DFT results

Q: What does LDA give for CoPd (P4/nmm)?
A: The magnetization M is 1.01 μ_B/atom.
As measured, CoPd (alloy, Fm-3m) has a saturation moment per atom of 1.165 μB (magnetic induction).

Q: What does PBEsol give for MnCo4Pt (P2/m) (+4.5% uniaxial strain along [100])?
A: The N(E) within ~0.2 eV of EF is 0.982 states/eV per atom, the spin polarization near the Fermi level is -42.54 %, the highest spin magnetic moment among all atomic sites is 2.824 μB and the σ (uniaxial, tension positive) is 12.62 GPa.